Calculated properties

PBEsol predicts that CoZnSi (space group P21/m) (on the lattice of CoAlSi) has a lowest optical phonon at the zone centre (negative if imaginary) of 109.3 cm⁻¹.
HSE06+D3 gives HI (space group Cmc21) (at 1 GPa) a lowest optical phonon at the zone centre (negative if imaginary) of 40.90 cm⁻¹.
PET-OMat-S (machine-learned potential) gives As3 Ga3 In1 P1 (space group #25) a lowest optical phonon at the zone centre (negative if imaginary) of 50.68 cm⁻¹.
r2SCAN predicts that orthorhombic LaScO3 (-0.8% isotropic strain within the (001) plane) has a lowest optical phonon at the zone centre (negative if imaginary) of 91.96 cm⁻¹, a mean electronic relative permittivity of 4.641 and a long-wavelength refractive index (mean over directions) of 2.154. In the lab, LaScO3 (Pnma) shows a refractive index of 2.15 (film, ellipsometry at 400 nm).
r2SCAN+D3(BJ) gives Cu1 I1 (space group #12) a lowest optical phonon at the zone centre (negative if imaginary) of -58.13 cm⁻¹.
EAM (force field) predicts that Au3 Cu1 (space group #139) (-2.4% isotropic strain within the (100) plane) has a lowest optical phonon at the zone centre (negative if imaginary) of 93.25 cm⁻¹.
PBEsol gives Sn5S4Se (space group I4/mmm) a lowest optical phonon at the zone centre (negative if imaginary) of 23.49 cm⁻¹.
r2SCAN+D3(BJ)-ATM gives Ca2 K1 O5 Ta1 (space group #71) a lowest optical phonon at the zone centre (negative if imaginary) of 104.3 cm⁻¹, a mean electronic relative permittivity of 3.690 and a long-wavelength refractive index (mean over directions) of 1.921.
LDA gives Cu2 I6 Te1 (space group #148) a lowest optical phonon at the zone centre (negative if imaginary) of 30.32 cm⁻¹.
PBE0 gives Cd1 Hg2 Mg1 Se4 (space group #121) a lowest optical phonon at the zone centre (negative if imaginary) of 26.34 cm⁻¹.
PET-OMAD-S (machine-learned potential) gives Br1 Cl3 Cs1 O1 V1 (space group #1) a lowest optical phonon at the zone centre (negative if imaginary) of 42.31 cm⁻¹.
HSE06 predicts that LaHS2 (space group P21/m) (-2% uniaxial strain along [100]) has a lowest optical phonon at the zone centre (negative if imaginary) of 68.99 cm⁻¹.
PET-OMAD-S (machine-learned potential) predicts that Ag2 Al6 Cu1 (space group #164) has a lowest optical phonon at the zone centre (negative if imaginary) of 64.02 cm⁻¹.
r2SCAN predicts that Al2 Ni1 Pd1 Ta2 (space group #12) has a lowest optical phonon at the zone centre (negative if imaginary) of 87.36 cm⁻¹.
HSE06 gives Be1 Cd4 Se3 Te2 (space group #44) (at a pressure of 2 GPa) a lowest optical phonon at the zone centre (negative if imaginary) of 26.88 cm⁻¹.
SevenNet-0 (machine-learned potential) gives F1 La1 Se1 (space group #166) a lowest optical phonon at the zone centre (negative if imaginary) of 29.74 cm⁻¹.
r2SCAN+D3(BJ) gives Ga1 In3 S2 Se2 (space group #160) (-1.5% [11-20] uniaxial strain) a lowest optical phonon at the zone centre (negative if imaginary) of 18.22 cm⁻¹.
PBEsol gives Re1 Rh2 (space group #63) a lowest optical phonon at the zone centre (negative if imaginary) of 104.3 cm⁻¹.
rVV10 predicts that Cl1 H1 S1 Zr1 (space group #160) has a lowest optical phonon at the zone centre (negative if imaginary) of 176.2 cm⁻¹.
PBEsol gives MnRuAl (space group P4/nmm) a lowest optical phonon at the zone centre (negative if imaginary) of 142.0 cm⁻¹.
PBEsol gives Al2 Ga1 In1 P2 Sb2 (space group #3) (-1.2% isotropic strain within the (001) plane) a lowest optical phonon at the zone centre (negative if imaginary) of 50.29 cm⁻¹.
PET-MAD-S 1.6 (machine-learned potential) predicts that Ge1 Sc2 Te1 (space group #166) has a lowest optical phonon at the zone centre (negative if imaginary) of 111.2 cm⁻¹.
LDA gives Li1 Pb1 Pd1 Y1 (space group #216) a lowest optical phonon at the zone centre (negative if imaginary) of 120.9 cm⁻¹.
r2SCAN gives Al3 In1 P4 (space group #38) a lowest optical phonon at the zone centre (negative if imaginary) of 73.65 cm⁻¹, a mean lattice thermal conductivity at 300 K of 37.58 W/(m K) and a mean lattice thermal conductivity at 300 K with a single isotope of each element of 37.67 W/(m K).